Simulation summary

With PET-OMat-S (machine-learned potential), we obtain for tetragonal ordered W0.5Mo0.5O3 (P4cc, #103) an average volume per atom of 14 Å³ per atom.
Calculations on hexagonal HfWN2 (P-6m2, #187) with DFT-PBE yield an average volume per atom of 11 Å³ per atom.
Calculations on KCaCO3F (P-6m2) (-3.6% biaxial strain in the (0001) plane) with DFT-PBEsol yield an average volume per atom of 13 Å³ per atom. In the lab, unstrained KCaCO3F (P-6m2) shows a volume of 14.34 Å³/atom (295 K, diffraction).
Calculations on Ba2CaOsO6 (Fm-3m) with DFT-PBE yield an average volume per atom of 15 Å³ per atom. Experiment gives Ba2CaOsO6 (Fm-3m) a volume of 14.60 Å³/atom (diffraction).
With DFT-PBE, we obtain for tetragonal Au2Bi5 (I4/mmm, #139) (external pressure of 8 GPa) an average volume per atom of 25 Å³ per atom.
Calculations on siderite (FeCO3) (R-3c) with DFT-PBEsol yield an average volume per atom of 9 Å³ per atom. Measurements on it find a volume of 9.76 Å³/atom (diffraction).
Calculations on trigonal ZrSnS3Se (P3m1, #156) with PET-OMat-S+D3(BJ) (machine-learned potential) yield an average volume per atom of 23 Å³ per atom.
With vdW-DF, we obtain for orthorhombic SnAl2 (Pnnm, #58) (remark: doubtful: it relaxed to a cell whose proportions differ from the given one's by over 8%) an average volume per atom of 26 Å³ per atom.
With DFT-r2SCAN, we obtain for cubic rubidium nickel fluoride an average volume per atom of 13 Å³ per atom. When RbNiF3 (P63/mmc) is measured, the volume is 14.10 Å³/atom (diffraction).
Calculations on monoclinic In6Se7 (P2_1/m, #11) with DFT-PBEsol yield an average volume per atom of 25 Å³ per atom. In the lab, In6Se7 (P21) shows a volume of 25.55 Å³/atom (diffraction).
Calculations on InGaSb2 (P3m1) (-2% biaxial strain in the (10-10) plane) with DFT-PBEsol yield an average volume per atom of 31 Å³ per atom.
With DFT-r2SCAN, we obtain for Zn3P2 (Ia-3) (at 10 GPa) an average volume per atom of 16 Å³ per atom. As measured, Zn3P2 (P42/nmc) at ambient pressure has a volume of 18.59 Å³/atom (diffraction).